Calculated properties

In experiments on unstrained BaZrO3 (cubic perovskite, Pm-3m), the static permittivity is 36 (ceramic, 300 K, dielectric spectroscopy). When cubic perovskite BaZrO3 (+1.6% biaxial strain in the (110) plane) is calculated with LDA, the static k value is 78.5.

We ran GGA-PBEsol on ordered Mg0.5Zn0.5O (#166) and found that its static k value is 16.2.